PBE+rVV10L+U gives shandite-type Co3Sn2S2 (biaxially strained by +0.5% in the (0001) plane) a calculated band gap of 0.00 eV. Experiment gives unstrained Co3Sn2S2 (R-3m) a band gap of 0 eV (a metal, no gap).
GGA-PBE gives Rh3Cu3Ni2 [R-3m] a volume of 12.9 Å3/atom.